Simulation summary

PBE gives MnTaO4 (C2/m) a maximum spin magnetic moment on a single atom of 3.619 μ_B.

RPBE gives Y₂TiNiO₆ (P2₁/c) a maximum spin magnetic moment on a single atom of 1.539 μ_B.

HSE06 predicts that Mg₂FeNiF₈ (Immm) has a maximum spin magnetic moment on a single atom of 3.735 μ_B.

PBE predicts that the (110) surface of CePdBi (F-43m) (4.9 Å film) has a maximum spin magnetic moment on a single atom of 0.968 μ_B.

Measurements on unstrained MnO (NaCl type, rhombohedrally distorted, R-3m) find an ordered moment of 4.7 μB (for Mn). PBE gives MnO (R3̄m) (biaxially strained by +4.5% in the (0001) plane) a maximum spin magnetic moment on a single atom of 4.080 μ_B.

PBE predicts that As substituting for S in a sheet of InGaSSe (1 in 9) has a maximum spin magnetic moment on a single atom of 0.437 μ_B.

LDA gives Cd₃MnTe₄ (Pmm2) a maximum spin magnetic moment on a single atom of 4.625 μ_B.

HSE06 predicts that Ba₂Mn₃As₂O₂ (I4̄m2) has a maximum spin magnetic moment on a single atom of 3.976 μ_B.

HSE06 gives Ti₂Cl₃Br₃ (R3) a maximum spin magnetic moment on a single atom of 0.823 μ_B.

HSEsol gives TiBiRu₂O₆ (R3) a maximum spin magnetic moment on a single atom of 0.725 μ_B.

HSE06 predicts that KMgNiO₆I (P312) has a maximum spin magnetic moment on a single atom of 1.703 μ_B.

HSE06 gives a (111)-oriented film of Cr (≈7 Å thick, Cr → Mn substitution at the outermost Cr sites) (remark: doubtful) a maximum spin magnetic moment on a single atom of 4.013 μ_B.

When Li2MnO3 (C2/m) is measured, the ordered moment is 2.345 μB (for Mn, 6 K, neutron powder diffraction). LDA predicts that monoclinic Li₂MnO₃ has a maximum spin magnetic moment on a single atom of 2.518 μ_B.

Experimentally, Li2NiW2O8 (P-1) has an ordered moment of 1.8 μB (triclinic, for Ni, 1.5 K, neutron powder diffraction). PBE gives Li₂NiW₂O₈ (P1̄) a maximum spin magnetic moment on a single atom of 1.569 μ_B.

Experiment gives CdCr2S4 (Fd-3m) an ordered moment of 3 μB (normal cubic spinel, single crystal, for Cr, 2 K, SQUID magnetometry). r2SCAN predicts that spinel CdCr2S4 (Fd-3m) has a maximum spin magnetic moment on a single atom of 3.073 μ_B.

revPBE predicts that a neutral fluorine self-interstitial in ReO3-type AlF₃ (32 atoms per supercell) has a maximum spin magnetic moment on a single atom of 0.797 μ_B.